Computed values

Within GGA-PBEsol, AgAlCd2Te4 (space group I-42m, tetragonal) is found to have a V/N of 32.0 Å³/atom.
UPd5Al2 (space group I4/mmm) (+0.75% biaxial strain in the (110) plane) was studied in MACE-MPA-0 (machine-learned potential), where its V/N equals 16.2 Å³/atom.
Within MACE-MPA-0 (machine-learned potential), CMn2 (space group I4/mcm, tetragonal) is found to have a V/N of 8.2 Å³/atom.
Nb5TaW4 (space group P4/mmm, tetragonal) was studied in HSE, where its V/N equals 16.9 Å³/atom.
Within r²SCAN, AgInSn5 (space group P4/mmm, tetragonal) is found to have a V/N of 27.2 Å³/atom.
Within r²SCAN, BiSe3Te (space group P2_1/m, monoclinic) is found to have a V/N of 32.3 Å³/atom.
Experimentally, unstrained C22H14N2O2S (C2/c) has a volume of 10.67 Å³/atom (293 K, diffraction). C22H14N2O2S (space group C2/c, monoclinic) (-0.8% (100) biaxial strain) was studied in rVV10, where its V/N equals 10.2 Å³/atom.
Cu3Ge (space group Pm-3m) was studied in GGA-PBEsol, where its V/N equals 12.2 Å³/atom.